Simulation summary

monoclinic AlIn2P2As (Cm), ε_[010] = -1%, uniaxial | DFT-PBEsol | cell length a 13.62 Å | unit-cell edge length b 4.059 Å | lattice parameter c 5.831 Å | density ρ 4.479 g/cm³ | mean NN distance 2.442 Å | distance from aluminum to the closest atom in its first coordination shell 2.360 Å
rhombohedral V3TiO6 (R3), -0.5% (0001) biaxial strain | DFT-PBEsol | atomic volume 10 Å^3/atom
rhombohedral Sc2YAlO6 (R32) | DFT-r2SCAN | formation energy -3.5 eV per atom
tetragonal ZnAu2GeS4 (I-42m), in the Au2ZnSnS4 lattice | PBE0 | calculated energy band gap 1.0 eV
L12 Sn3La | PET-OMAD-S (machine-learned potential) | bulk elastic modulus 58 GPa; vs measured: bulk modulus 51.5 GPa (295 K, from elastic constants of the neutron phonon dispersion)
tetragonal ordered GaP0.4As0.6 (I-4m2) | DFT-PBE | atomic volume 23 Å^3/atom
CdHgS2 (P3m1) | SevenNet-l3i5 (machine-learned potential) | atomic volume 27 Å^3/atom
trigonal ordered HfSe0.5Te1.5 (P3m1) | rVV10 | calculated energy band gap 0.0 eV
rhombohedral GaS (R-3m), ε_[1-100] = -2%, uniaxial | DFT (LDA) | atomic volume 21 Å^3/atom; vs measured: unstrained GaS (P63/mmc): volume 21.57 Å³/atom (diffraction)
Pb2ZrHfO6 (P4/mmm) | MACE-MPA-0 (machine-learned potential) | atomic volume 15 Å^3/atom
Pb3Sn2TiO9 (Pm) | DFT-r2SCAN | atomic volume 13 Å^3/atom
monoclinic CrTiNb2N4 (P2/m) | PET-OMat-S (machine-learned potential) | bulk elastic modulus 259 GPa
tetragonal ordered W0.5Mo0.5O3 (P4mm), at 4.5 GPa | DFT (LDA) | min. optical phonon freq. at Γ (imag. as negative) -772.0 1/cm
TbNi4Sb12 (Im-3) | DFT-PBE | cell length a 9.310 Å
cubic LaK3Br6 (Fm-3m) | DFT-PBEsol | effective mass of electrons 0.45 m0
antiperovskite AlLa3C | DFT-PBE | density of electronic states g(E) within roughly 0.2 eV on either side of the Fermi level 0.786 states/eV per atom
Al3P2As (P3m1), -3.6% biaxial strain in the (0001) plane | GFN1-xTB (tight binding) | E_strain 28.26 meV/atom | mean in-plane stress σ_∥ (positive = tensile) -6.217 GPa
Cd2Zn3Se4Te (Imm2), +1.5% biaxial strain in the (001) plane | revPBE | effective mass of electrons 0.07 m0
hexagonal YSb2 (P6/mmm) | revTPSS (remark: doubtful) | density of electronic states g(E) within roughly 0.2 eV on either side of the Fermi level 0.763 states/eV per atom | average Fermi velocity 5.943 10⁵ m/s
GaAl2As3 (P3m1), on the lattice of GaAl2P3 | HSE06@PBE | calculated energy band gap 1.8 eV
monoclinic Al2In2NAs3 (Pm), ε_[100] = -1.2%, uniaxial | SevenNet-0 (machine-learned potential) | atomic volume 22 Å^3/atom
trigonal ordered InSe0.5S0.5 (P3m1) | MACE-MPA-0+D3(BJ) (machine-learned potential) | bulk elastic modulus 29 GPa
Lu2ScTl9 (P-3m1) | DFT-PBE | density of electronic states g(E) within roughly 0.4 eV on either side of the Fermi level 0.516 states/eV per atom
hexagonal ordered FeSn0.5Si0.5 (P-6m2) | DFT-PBEsol | density of electronic states g(E) within roughly 0.4 eV on either side of the Fermi level 0.862 states/eV per atom | spin polarization near the Fermi level -49.35 % | maximum local spin moment 1.399 μB
rhombohedral Sb2Se3 (R-3m) | PBE+D3(BJ) | atomic volume 26 Å^3/atom; vs measured: Sb2Se3 (Pnma): volume 27.09 Å³/atom (diffraction)
monoclinic SnSi2C3 (Cm), -1.5% (001) biaxial strain | PET-OMat-S (machine-learned potential) | E_strain 7.659 meV/atom | mean in-plane stress σ_∥ (positive = tensile) -6.801 GPa
monoclinic Cr3Na3GeO8 (P2/m), ε_[010] = +2%, uniaxial | DFT-PBEsol | directionally averaged hole effective mass (harmonic mean) 2.970 m0 | maximum local spin moment 2.731 μB | E_strain 3.453 meV/atom | uniaxial normal stress (compression negative) 5.416 GPa
tetragonal ordered In0.2Ga0.8As0.4Sb0.6 (I-4m2), +2.4% (001) biaxial strain | PET-OMAD-S+D3(BJ) (machine-learned potential) | atomic volume 27 Å^3/atom
monoclinic Hf3SiO8 (C2/m), +2% biaxial strain in (010), no Poisson relaxation | DFT-PBE | directionally averaged hole effective mass (harmonic mean) 2.548 m0 | mean in-plane stress σ_∥ (positive = tensile) 8.063 GPa
CoZnOS (P3m1), +1.2% biaxial strain in the (0001) plane | DFT-PBEsol | cell length a 3.480 Å | lattice parameter c 5.656 Å | density ρ 4.825 g/cm³ | mean NN distance 2.049 Å | distance from sulfur to the closest atom in its first coordination shell 2.233 Å | longest S bond length in the first coordination shell 2.250 Å
monoclinic InB2N2P (Cm) | PET-OMAD-S (machine-learned potential) | atomic volume 15 Å^3/atom
Ta6V4Au5 (P42/mnm) | DFT-PBE | cell length a 9.962 Å | lattice parameter c 5.075 Å